First-principles data

RbIn2Cl2F5 (I4/mmm, No. 139)
functional: r²SCAN
mean atomic volume: 21 A^3/atom

Nowotny–Juza lithium zinc phosphide
functional: r²SCAN
electronic dielectric permittivity εel (r2SCAN meta-GGA): 8.73

silver gadolinium oxide AgGd3O6 (P-1, No. 2)
functional: r2SCAN+rVV10
net magnetic moment μ: 0.0 μ_B/atom

CaEuOTe (P4/nmm, No. 129)
functional: r²SCAN
remark: the magnetic order is undecided
net magnetic moment μ: 1.8 μ_B/atom

sodium tin sulfide Na2SnS3 (Cmc2_1, No. 36)
functional: r2SCAN+rVV10
mean atomic volume: 27 A^3/atom

sodium calcium uranium phosphide Na13Ca2U2P3 (P-3m1, No. 164)
functional: r²SCAN
ΔHf: -0.4 eV atom⁻¹

Pb3FeAs8O24 (P2/m, No. 10)
functional: r2SCAN+U+rVV10
calculated density: 6.39 g/cm³
energy above the convex hull of competing phases: 27 meV per atom

FeSnO3(OH) (Pmc2_1, No. 26)
functional: r2SCAN+U
net magnetic moment μ: 0.0 μ_B/atom

intermetallic LuScPd (Pnma, No. 62)
functional: r²SCAN
net Bader charge of palladium: -2.75 e

lithium magnesium manganese nitride Li2MgMnN2 (P4/nmm, No. 129)
functional: r²SCAN
calculated density: 3.18 g/cm³
energy above the convex hull of competing phases: 83 meV per atom
atomisation energy per atom: 3.55 eV atom⁻¹

ordered W0.8Mo0.2C (P-6m2, No. 187), ion: C, by: vacancy, directions: 1
functional: a learned potential (on structures that it relaxed and DFT didn't)
carbon vacancy migration energy Em (machine-learning interatomic potential): 2.88 eV

hafnium nickel silicide HfNi4Si2 (P4_2/mnm, No. 136)
functional: r²SCAN
calculated density: 9.03 g/cm³
energy above the convex hull of competing phases: 72 meV per atom
atomisation energy per atom: 5.54 eV atom⁻¹
Fermi-level density of states: 0.63 per eV per atom

IrB (P63/mmc)
functional: r²SCAN
calculated density: 15.40 g/cm³
energy above the convex hull of competing phases: 102 meV per atom
atomisation energy per atom: 6.82 eV atom⁻¹
Fermi-level density of states: 0.29 per eV per atom

intermetallic La2NiSn4 (Amm2, No. 38)
functional: r²SCAN
ΔHf: -0.7 eV atom⁻¹

KNaSeF6 (P2_1/m, No. 11)
functional: HSE
calculated Eg^dir: 5.91 eV

rubidium terbium sulfide RbTbS2 (R-3m, No. 166)
functional: r2SCAN+rVV10
calculated density: 4.71 g/cm³
energy above the convex hull of competing phases: -193 meV per atom

LaTh2O4N (R3m)
functional: r²SCAN
mean atomic volume: 16 A^3/atom

CeOsGa (C2/m)
functional: r²SCAN
net magnetic moment μ: 0.0 μ_B/atom

copper tin sulfide Cu4SnS5 (I-4m2, No. 119)
functional: r²SCAN
net magnetic moment μ: 0.0 μ_B/atom

tantalum tungsten boride TaWB6 (P6_3/mmc, No. 194)
functional: r²SCAN
net magnetic moment μ: 0.0 μ_B/atom

lanthanum ruthenium iodide La2RuI2 (R-3m, No. 166)
functional: r2SCAN+rVV10
net magnetic moment μ: 0.0 μ_B/atom

calcium zinc phosphide CaZn2P2 (P-3m1, No. 164)
functional: HSEsol
calculated band gap: 1.4 eV

scandium rhodium phosphide ScRhP (P-62m, No. 189)
functional: r²SCAN
ΔHf: -1.4 eV atom⁻¹

intermetallic Sr6NiZn2 (I4/m, No. 87)
functional: r²SCAN
ΔHf: 0.0 eV atom⁻¹

sodium thioantimonite (Na3SbS3) (R3m, No. 160)
functional: GGA-PBEsol
net magnetic moment μ: 0.0 μ_B/atom

platinum chromium oxide Pt2CrO6 (C2/m, No. 12)
functional: r2SCAN+U
remark: the magnetic order is undecided
net magnetic moment μ: 0.2 μ_B/atom

NaCa2Ru3O9 (P-3c1)
functional: r²SCAN
mean atomic volume: 11 A^3/atom

Tl3BiS3 (R3m)
functional: DD-RSH-CAM with spin-orbit coupling
calculated band gap: 1.3 eV

sodium perchlorate (NaClO4) (F-43m, No. 216)
functional: r²SCAN
ΔHf: -0.6 eV atom⁻¹
experiment: NaClO4 (Cmcm): formation enthalpy = -383.3 kJ/mol (298.15 K, evaluated thermochemical table)

barium silver oxide BaAgO2 (P4/mmm, No. 123)
functional: r²SCAN
mean atomic volume: 18 A^3/atom

Ba2NiTeO6 (R-3m, No. 166)
functional: r2SCAN+U
calculated density: 6.61 g/cm³
energy above the convex hull of competing phases: -50 meV per atom

beryllium sulfate (BeSO4) (Pc, No. 7)
functional: HSE
net magnetic moment μ: 0.0 μ_B/atom